Calculated properties

At the HSE06 hybrid DFT level, tetragonal AuH5K2 (space group I4mm, no. 107) shows a calculated smallest direct gap of 2.645 eV.
According to HSE06 hybrid DFT, tetragonal RhSn2 (space group I4/mcm, no. 140) has a density of states within about 0.2 eV of the Fermi level of 0.298 states/eV per atom.
At the r2SCAN+D3(BJ) level, cinnabar (HgS) (+0.8% biaxial strain in the (11-20) plane) shows an energy relative to the unstrained cell of 0.477 meV/atom and a mean in-plane stress, positive in tension of 0.396 GPa.
According to HSE06 hybrid DFT, trigonal Au2La2PSb (space group P3m1, no. 156) has a calculated band gap of 0.00 eV.
At the MVS level, orthorhombic BaCaO4Sr2 (space group Cmmm, no. 65) shows a calculated smallest direct gap of 3.406 eV.
At the HISS level, rhombohedral Al4As4HgS (space group R3m, no. 160) (on the lattice of HgGa4As4S) shows a calculated band gap of 2.49 eV.
At the HSE06 hybrid DFT level, Ca3SeC3 (space group P-6m2) (-1% biaxial strain in the (0001) plane) shows a calculated smallest direct gap of 2.801 eV, an energy relative to the unstrained cell of 2.209 meV/atom and a mean in-plane stress, positive in tension of -1.775 GPa.
At the DFT (PBEsol) level, triclinic BrCl5K3Lu (space group P1, no. 1) shows a volume of 31.9 Å³ per atom.
According to revTPSS, monoclinic GeLi2SSe3Th (space group Pm, no. 6) has a mean electron mass of 0.72 electron masses.
At the DFT (PBEsol) level, Ag8TeF6 (space group R-3) shows a bulk modulus of 57 GPa.
According to DFT (PBEsol), rhombohedral AuF6K (space group R-3, no. 148) has an energy of formation of -1.55 eV per atom.
According to DFT-LDA, monoclinic Si4TiZr3 (space group Pm, no. 6) has a volume of 16.4 Å³ per atom.
According to PET-OMat-S (machine-learned potential), gamma''-NbNi3 (space group I4/mmm, no. 139) has a lowest optical phonon at the zone centre (negative if imaginary) of 171.9 cm⁻¹.
At the r2SCAN meta-GGA level, Zr2Co2Au (space group Immm) shows a volume of 16.5 Å³ per atom.
According to HSE06 hybrid DFT, monoclinic F4In3K (space group Pm, no. 6) has a calculated band gap of 2.01 eV.
According to DFT (PBEsol), tetragonal Br4CaCs2I2Sr (space group I4/mmm, no. 139) has a lowest optical phonon at the zone centre (negative if imaginary) of -31.78 cm⁻¹.
According to DFT (PBEsol), hexagonal Cu3Nb (space group P6_3/mmc, no. 194) has an energy of formation of 0.15 eV per atom.
At the DFT (PBEsol) level, tetragonal AlIn4P5 (space group I-4, no. 82) shows a transverse speed of sound in a polycrystal of 2.812 km/s and an elastic Debye temperature of 322.5 K.
According to HSE06 hybrid DFT, tetragonal Al4CuHg (space group P4/mmm, no. 123) has a density of states within about 0.4 eV of the Fermi level of 0.260 states/eV per atom and a highest zone-centre vibration of the computed cell of 334.4 cm⁻¹.
At the GW (G₀W₀@r2SCAN) level, orthorhombic InSe (space group Pnnm, no. 58) shows a calculated band gap of 1.65 eV. Experimentally, InSe (R3m) has a band gap of 1.35 eV (at an unstated temperature, from exciton peaks in transmission).
At the PET-OMat-S (machine-learned potential) level, trigonal As3BGa2 (space group P3m1, no. 156) shows a mean lattice thermal conductivity at 300 K of 17.03 W/(m K), a lattice thermal conductivity across the c axis at 300 K of 17.34 W/(m K), a lattice thermal conductivity along the c axis at 300 K of 16.41 W/(m K) and a mean lattice thermal conductivity at 300 K with a single isotope of each element of 17.34 W/(m K).
At the BLYP level, tetragonal CoFe3Sn8 (space group P422, no. 89) (remark: not the ground state; doubtful: it includes the strain energy of another functional's geometry) shows an energy of mixing from FeSn2 and CoSn2 in the I4/mcm structure of 5.387 meV/atom.
At the evGW@r2SCAN level, monoclinic PtSe6SnZr (space group Cm, no. 8) shows a calculated band gap of 1.55 eV.
At the HSE06 hybrid DFT level, Sc2BiSe (space group R-3m) shows a calculated band gap of 0.00 eV.
According to HSE06 hybrid DFT, orthorhombic Hg2Mg2S3Se (space group Pmm2, no. 25) (on the lattice of Cd2Mg2S3Se) has a calculated band gap of 1.77 eV.
At the PET-OMat-S (machine-learned potential) level, trigonal Fe7Pd2 (space group P-31m, no. 162) (remark: without LO-TO splitting) shows a top optical phonon of 259 cm⁻¹.
According to vdW-DF3-opt2, tetragonal Ba2NP2Sc2 (space group I4/mmm, no. 139) has a calculated band gap of 0.00 eV.
At the r2SCAN+D3(BJ) level, Zr2SSeTe2 (space group P3m1) shows a volume of 27.3 Å³ per atom.
According to GFN1-xTB (tight binding), gamma-GeN4Si2 (at 5 GPa) has a calculated band gap of 3.41 eV.
According to PET-OMat-S (machine-learned potential), orthorhombic GaMg2N4P (space group Pmn2_1, no. 31) (+1.6% biaxial strain in the (001) plane) has an energy relative to the unstrained cell of 5.715 meV/atom and a mean in-plane stress, positive in tension of 4.909 GPa.
According to optB88-vdW, Ir2CuZn (space group P4mm) (+0.75% uniaxial strain along [100]) has a density of states within about 0.2 eV of the Fermi level of 0.766 states/eV per atom, a mean Fermi velocity of 3.406 10⁵ m/s, an energy relative to the unstrained cell of 0.706 meV/atom and a uniaxial stress, positive in tension of 1.793 GPa.
At the HSE06 hybrid DFT level, trigonal AsGa3N3Sc (space group P3m1, no. 156) shows an energy of formation of -0.57 eV per atom.